First-principles data

At the HSE06 level, Au2 S1 Se3 Si1 Sr1 (P1) shows a volume of 27.1 Å³/atom.
According to GFN1-xTB (tight binding), C1 Si3 (Imm2) (-4.5% biaxial strain in the (001) plane) has a volume of 15.4 Å³/atom.
According to BLYP, Ba2 O4 Ta1 (I4/mmm) has a volume of 16.9 Å³/atom.
According to PET-OMAD-S (machine-learned potential), Au1 Bi1 Cs2 (Cmcm) has a volume of 41.8 Å³/atom.
According to optB88-vdW, N1 P1 Sc2 (R-3m) has a volume of 14.7 Å³/atom.
According to PET-OMAD-S (machine-learned potential), Se1 Te7 Zn8 (P3m1) (-2% biaxial strain in the (10-10) plane) has a volume of 26.7 Å³/atom.
According to r2SCAN, F1 La1 S1 (P6_3/mmc) has a volume of 19.6 Å³/atom. Measurements on F1 La1 S1 (P4/nmm) find a volume of 18.96 Å³/atom (diffraction).
According to r2SCAN, wurtzite-stannite Cu2CdSiS4 has a volume of 19.1 Å³/atom. Experimentally, it has a volume of 19.24 Å³/atom (diffraction).